Simulation summary

Within r2SCAN+D3(BJ), Au_Ag in AgInP2Se6 (P-31c) (1 in every 4 substituted) is found to have a computed widest band gap in the vicinity of the Fermi level of 0.756 eV and a computed energy gap between occupied and unoccupied states of 0.756 eV.
Within r2SCANh, double perovskite Ca2O6SbSc is found to have a computed widest band gap in the vicinity of the Fermi level of 5.542 eV and a computed energy gap between occupied and unoccupied states of 5.542 eV.
Within vdW-DF3-opt1, As2B5P2Sb (Imm2) is found to have a computed widest band gap in the vicinity of the Fermi level of 0.473 eV and a computed energy gap between occupied and unoccupied states of 0.473 eV.
Within PBEsol+D3, AuLaSSrTe2 (Cmcm) is found to have a computed widest band gap in the vicinity of the Fermi level of 0.776 eV and a computed energy gap between occupied and unoccupied states of 0.776 eV.
Na_Mg in Mg3N2 (magnesium nitride) (Ia-3) (1 in every 24 substituted) was studied in M08-SO (remark: doubtful), where its computed widest band gap in the vicinity of the Fermi level equals 3.181 eV. In the lab, undoped Mg3N2 (Ia-3) shows a band gap of 2.8 eV.
Within PBE0, Pb_Si in α-cristobalite silicon dioxide (P41212) (1 in every 8 substituted) (remark: doubtful) is found to have a computed widest band gap in the vicinity of the Fermi level of 5.093 eV. As measured, undoped SiO2 (quartz, P3121) has a band gap of 9.0 eV (approximate).
Within DD-r2SCANH, ordered Cd0.5Zn0.5Se (Pmn21) is found to have a computed widest band gap in the vicinity of the Fermi level of 2.012 eV and a computed energy gap between occupied and unoccupied states of 2.012 eV. Measurements on Cd0.5Zn0.5Se (alloy, F-43m) find a band gap of 2.1 eV (experimental value quoted from Adachi's 2009 compilation).
K_Cs (next to 6 Br) in AgBr4Cs5 (I4/mmm) (dopant: K, 10%) was studied in HSE06 hybrid DFT, where its computed widest band gap in the vicinity of the Fermi level equals 1.997 eV and its computed energy gap between occupied and unoccupied states equals 1.997 eV.
Within HSE06 hybrid DFT, Rb substituting for Sr (6-fold site) in Sr3SiO5 (P4/ncc) (1 in 12) is found to have a computed widest band gap in the vicinity of the Fermi level of 4.726 eV, a computed energy gap between occupied and unoccupied states of 0.160 eV and a highest spin moment of any atom of 0.479 μB.
Within HSE06 hybrid DFT, Cd5Se3Te4Zn2 (P1) is found to have a computed widest band gap in the vicinity of the Fermi level of 1.549 eV and a computed energy gap between occupied and unoccupied states of 1.549 eV.
Sn_Al in AlBCu2S4 (I-4) (1 in every 4 substituted) was studied in HSE06 hybrid DFT (remark: doubtful), where its computed widest band gap in the vicinity of the Fermi level equals 1.302 eV.
Within HSE06 hybrid DFT, Bi substituting for Pb (site 1 of 3) in Pb5SnTe6 (P-3m1) (1 in 15) is found to have a computed widest band gap in the vicinity of the Fermi level of 0.893 eV and a computed energy gap between occupied and unoccupied states of 0.000 eV.